DFT results

[HSE06+D3(BJ)] monoclinic Nb2 S8 Sn1 Ti1 (space group C2, no. 5), sheet, number of layers: 2 (remark: doubtful): calculated Eg^dir = 0.761 eV
[WC] tetragonal ordered Rb0.5Li0.5Cl(100) (space group P4/nmm, no. 129), 9.4-Å-thick slab: calculated Eg^dir = 4.692 eV
[LDA] orthorhombic Bi1 Ca2 Cd1 Sb1(100) (space group Cmc21, no. 36), 9.3-Å-thick slab: calculated Eg^dir = 0.354 eV
[GW (G₀W₀@r2SCAN)] trigonal ordered Mg0.5Zn0.5S (space group P3m1, no. 156): calculated Eg^dir = 4.124 eV
[HISS+SOC] orthorhombic Be1 Ge1 N2(010) (space group Pna21, no. 33), 11.8-Å-thick slab: calculated Eg^dir = 4.656 eV; vs measured: bulk Be1 Ge1 N2 (Pmc21): band gap 4.9 eV (powder, diffuse reflectance)
[N12] Li2GeF6 (space group P42/mnm): calculated Eg^dir = 6.484 eV
[HISS] hexagonal H1 Lu1 Te1(11-20) (space group P-6m2, no. 187), 5.8-Å-thick slab: calculated Eg^dir = 1.919 eV
[HSE06+D3(BJ)] monoclinic S3 Se7 Sn3 Zr2 (space group Cm, no. 8), sheet, thickness 1 layer: calculated Eg^dir = 1.302 eV
[HISS] orthorhombic Ag2 Se2 Sn1 Te1 (space group Cmc21, no. 36): calculated Eg^dir = 1.191 eV
[HSEsol] CuBiSF2 (space group Cmcm), (100) surface, 5.8 Å film: calculated Eg^dir = 3.381 eV
[rVV10] HfZrS4 (space group C2/c), sheet, 2 layers: calculated Eg^dir = 1.186 eV
[HSE06] La2NBi (space group P4/nmm), (100) surface, 9.5 Å film: calculated Eg^dir = 0.888 eV
[r2SCAN+rVV10] rhombohedral BaBiO3: calculated Eg^dir = 1.320 eV
[PBEsol] cubic I1 Li1(110) (space group Fm-3m, no. 225), 4.2-Å-thick slab: calculated Eg^dir = 3.825 eV; vs measured: bulk I1 Li1 (Fm-3m): band gap 6.0 eV
[HSEsol] monoclinic Pb3 S4 Sn1(010) (space group P21/m, no. 11), 10.3-Å-thick slab: calculated Eg^dir = 1.468 eV
[PBEsol] orthorhombic Ba1 O3 Sr2 (space group Immm, no. 71): calculated Eg^dir = 2.381 eV